Simulation summary

Cu3Au2Sn in C2/m, -1% biaxial strain parallel to (010)
functional: r²SCAN
remark: without LO-TO splitting
highest-frequency Γ mode without LO–TO splitting: 187 cm^-1

ordered Zr1.5Ti1.5Te2 in Amm2, -1% [100] uniaxial strain
functional: r2SCAN+D3(BJ)
remark: without LO-TO splitting
highest-frequency Γ mode without LO–TO splitting: 258 cm^-1

NbVMo2 in F-43m
functional: PBEsol
remark: without LO-TO splitting
highest-frequency Γ mode without LO–TO splitting: 282 cm^-1

Al3As2Sb in I-4m2, +2.25% biaxial strain parallel to (110)
functional: r²SCAN
remark: without LO-TO splitting
highest-frequency Γ mode without LO–TO splitting: 368 cm^-1

ReFeNi in P3m1
functional: HSE06
remark: not the ground state; doubtful; without LO-TO splitting
highest-frequency Γ mode without LO–TO splitting: 263 cm^-1

ordered Mg1.5Hg0.5PbS3 in P3m1
functional: r²SCAN
remark: without LO-TO splitting
highest-frequency Γ mode without LO–TO splitting: 360 cm^-1

Sr2TeI2 in P-3m1
functional: rVV10
remark: without LO-TO splitting
highest-frequency Γ mode without LO–TO splitting: 149 cm^-1

V2Zn5Fe in C222
functional: r²SCAN
remark: without LO-TO splitting
highest-frequency Γ mode without LO–TO splitting: 277 cm^-1

ordered Hg0.75Zn0.25S0.5Te0.5 in Pmm2
functional: r²SCAN
remark: without LO-TO splitting
highest-frequency Γ mode without LO–TO splitting: 252 cm^-1

Rb2PbSe2O8 in R-3m
functional: MACE-MPA-0 (machine-learned potential)
remark: without LO-TO splitting
highest-frequency Γ mode without LO–TO splitting: 833 cm^-1

indium tantalate (InTaO4) in F-43m
functional: vdW-DF2
remark: without LO-TO splitting
highest-frequency Γ mode without LO–TO splitting: 951 cm^-1
measured: InTaO4 (P2/c): highest zone-centre phonon 829 cm⁻¹ (powder, Raman scattering)

SnPbGe3Si3 in Pm, -0.8% biaxial strain parallel to (001)
functional: PBEsol
remark: without LO-TO splitting
highest-frequency Γ mode without LO–TO splitting: 357 cm^-1

V2Ir3Al in P4/mmm
functional: SevenNet-l3i5 (machine-learned potential)
remark: without LO-TO splitting
highest-frequency Γ mode without LO–TO splitting: 301 cm^-1

TaCo2B2 in I4/mmm, -2.25% biaxial strain in the (110) plane, other dimensions held
functional: PBEsol
remark: without LO-TO splitting
highest-frequency Γ mode without LO–TO splitting: 755 cm^-1

Sr2Ag3In in Cm, P = 2 GPa
functional: PBEsol
remark: without LO-TO splitting
highest-frequency Γ mode without LO–TO splitting: 154 cm^-1

AgCuIn2Te4 in I-4, P = 1 GPa
functional: PBEsol
remark: without LO-TO splitting
highest-frequency Γ mode without LO–TO splitting: 180 cm^-1

vanadium monoxide (VO) in P4/nmm, sheared by +1.5% between the [100] and [001] axes
functional: HSEsol
remark: without LO-TO splitting
highest-frequency Γ mode without LO–TO splitting: 533 cm^-1

ZrMnCoGe in F-43m, -1.5% biaxial strain parallel to (001)
functional: HSE06
remark: without LO-TO splitting
highest-frequency Γ mode without LO–TO splitting: 291 cm^-1

CaAgZnSi2 in I-4m2, +1.5% biaxial strain parallel to (001)
functional: LDA
remark: without LO-TO splitting
highest-frequency Γ mode without LO–TO splitting: 469 cm^-1

Si2Ge3C in Imm2, -0.5% biaxial strain in the (001) plane
functional: PBEsol
remark: without LO-TO splitting
highest-frequency Γ mode without LO–TO splitting: 648 cm^-1

Ta5Pt in Cmmm, on the lattice of V5Pt
functional: r²SCAN
remark: without LO-TO splitting
highest-frequency Γ mode without LO–TO splitting: 277 cm^-1

ScInZr2C4 in Cmmm
functional: MACE-MPA-0 (machine-learned potential)
remark: without LO-TO splitting
highest-frequency Γ mode without LO–TO splitting: 584 cm^-1

K2Ag2ThS4 in C2/m, +0.8% [100] uniaxial strain
functional: SevenNet-0 (machine-learned potential)
remark: without LO-TO splitting
highest-frequency Γ mode without LO–TO splitting: 269 cm^-1

ordered In0.5Al0.5P0.25Sb0.25As0.5 in Pm
functional: r²SCAN
remark: without LO-TO splitting
highest-frequency Γ mode without LO–TO splitting: 383 cm^-1